First-principles data

Task: estimate the MACE-MPA-0 (machine-learned potential) result for Ba2TiZrO6 in P4/mmm.
Answer: V/N 14.3 Å^3/atom

Task: estimate the DFT-PBE result for LiTaO3 (lithium tantalate) in C2/c, monoclinic (-1% biaxial strain in the (100) plane).
Answer: strain energy per atom 1.135 meV/atom and average in-plane normal stress (+ tensile, − compressive) -1.192 GPa

Q: What does DFT-r2SCAN give for HgSTe4 in Pmmn, orthorhombic (at 1.5 GPa) (remark: doubtful)?
A: The near-Fermi-level density of states (DOS, window half-width ≈ 0.4 eV) is 0.420 states/eV per atom.

Q: What does HSE06@PBE give for tetragonal CsAuI3 (-1.2% biaxial strain in the (100) plane)?
A: The computed energy band gap is 1.10 eV.
As measured, unstrained CsAuI3 (distorted perovskite, I4/mmm) has an optical gap of 1.31 eV (optical reflectivity).

Q: What does MACE-MPA-0 (machine-learned potential) give for Tl2Li2SnS4 in Ibam, orthorhombic?
A: The V/N is 25.3 Å^3/atom.

Q: What does PET-OMat-S+D3(BJ) (machine-learned potential) give for SrGaGeH in P3m1, trigonal?
A: The Voigt–Reuss–Hill shear modulus is 43.15 GPa, the VRH-averaged elastic modulus E is 101.7 GPa, the second-order elastic constant C11 is 135.6 GPa, the second-order elastic constant C12 is 28.68 GPa, the second-order elastic constant C13 is 24.54 GPa and the second-order elastic constant C33 is 70.13 GPa.

Task: estimate the DFT-PBEsol result for Pb2AlTaO6 in P4/mmm, tetragonal.
Answer: harmonic mean of the directional hole effective masses 0.472 m₀

Q: What does SevenNet-l3i5 (machine-learned potential) give for InGaAs2 in P3m1?
A: The V/N is 26.8 Å^3/atom.

Task: estimate the DFT-PBEsol result for HfZrTa2O8 in Pm, monoclinic.
Answer: ρ 9.646 g cm⁻³, ⟨d_NN⟩ 2.063 Å, cell length a 5.368 Å, unit-cell edge length b 3.276 Å, cell length c 7.795 Å and angle β between the conventional lattice vectors a and c 107.5 deg

Q: What does PBE+D3 give for hexagonal cadmium telluride?
A: The computed energy band gap is 0.73 eV.
In the lab, CdTe (P63mc) shows a band gap of 1.47 eV (film, UV-Vis absorption).

Task: estimate the DFT-r2SCAN result for a two-dimensional (2D) nanosheet of TiSnSSe3 (+2% uniaxial strain along a shortest lattice vector) (remark: without LO-TO splitting).
Answer: highest optical phonon frequency at Γ 320 cm⁻¹

Q: What does MACE-MPA-0 (machine-learned potential) give for HfNb2O6 in P-3m1?
A: The bulk modulus K is 280 GPa.

Q: What does PBE+U give for Sr4Sc2Ni2O9 in Fmmm, orthorhombic?
A: The V/N is 15.3 Å^3/atom.

Q: What does DFT-PBEsol give for In6WO12 in R-3, rhombohedral (+1% uniaxial strain along [11-20])?
A: The strain energy per atom is 0.467 meV/atom and the σ (uniaxial, tension positive) is 1.485 GPa.

Task: estimate the PBE+U result for Sr2ScMn3O7 in Pmmm, orthorhombic.
Answer: ΔH_f -2.59 eV per atom

Q: What does DFT-PBE give for D019 Mn3Ga in P63/mmc (on the lattice of Mn3Sn) (remark: doubtful)?
A: The near-Fermi-level density of states (DOS, window half-width ≈ 0.2 eV) is 1.105 states/eV per atom and the electron spin polarization in an energy window around E_F is 22.98 %.